{"formula": "Cs3BrCl2", "sg": "P-3m1", "xc": "PET-OMAD-S (machine-learned potential)", "bulk modulus K [GPa]": 17}
{"formula": "beryllium magnesium zinc telluride (BeMgZnTe3)", "sg": "P3m1, no. 156", "xc": "PBE", "bulk modulus K [GPa]": 43}
{"formula": "sodium scandium selenide (NaScSe2)", "sg": "R-3m, no. 166", "xc": "PBEsol", "bulk modulus K [GPa]": 47}
{"formula": "hafnium zirconium nitride (HfZr2N3)", "sg": "I4/mmm, no. 139", "xc": "MACE-MPA-0 (machine-learned potential)", "bulk modulus K [GPa]": 258}
{"formula": "InAl2AsSb2", "sg": "I-4m2", "xc": "PBEsol", "bulk modulus K [GPa]": 55}
{"formula": "Ca2SeS", "sg": "P4/mmm, no. 123", "xc": "LDA", "bulk modulus K [GPa]": 62}
{"formula": "B1 caesium hydride", "xc": "PET-OMAD-S (machine-learned potential)", "bulk modulus K [GPa]": 9, "measured": "bulk modulus 8 GPa (NaCl structure)"}
{"formula": "B1 baria", "case": "at 3 GPa", "xc": "PET-OMAD-S (machine-learned potential)", "bulk modulus K [GPa]": 83, "measured": "BaO (Fm-3m) at ambient pressure: bulk modulus 74.06 GPa (298 K, isothermal)"}
{"formula": "TaTiMo intermetallic", "sg": "P3m1, no. 156", "xc": "PBEsol", "bulk modulus K [GPa]": 194}
{"formula": "akimotoite (magnesium metasilicate)", "sg": "R-3, no. 148", "xc": "PBEsol", "bulk modulus K [GPa]": 202, "measured": "bulk modulus 212 GPa (ilmenite, Brillouin scattering)"}
{"formula": "LiMgPdSn", "sg": "F-43m", "xc": "PBEsol", "bulk modulus K [GPa]": 83}
{"formula": "gallium monoarsenide", "case": "-2.4% axial strain in the [110] direction", "xc": "PBEsol", "bulk modulus K [GPa]": 74, "measured": "unstrained GaAs (zincblende, F-43m): bulk modulus 75.5 GPa (300 K)"}
{"formula": "rock-salt lead monotelluride", "xc": "PBEsol", "bulk modulus K [GPa]": 45, "measured": "bulk modulus 39.76 GPa (NaCl-type, 298 K, adiabatic)"}
{"formula": "ZrS", "sg": "P4/nmm", "xc": "CHGNet 0.3.0 (machine-learned potential)", "bulk modulus K [GPa]": 61}
{"formula": "titanium molybdenum nitride (TiMoN2)", "sg": "Imm2, no. 44", "xc": "PBEsol", "bulk modulus K [GPa]": 342}
{"formula": "Na2BrCl", "sg": "P4/mmm, no. 123", "xc": "PET-OMAD-S (machine-learned potential)", "bulk modulus K [GPa]": 23}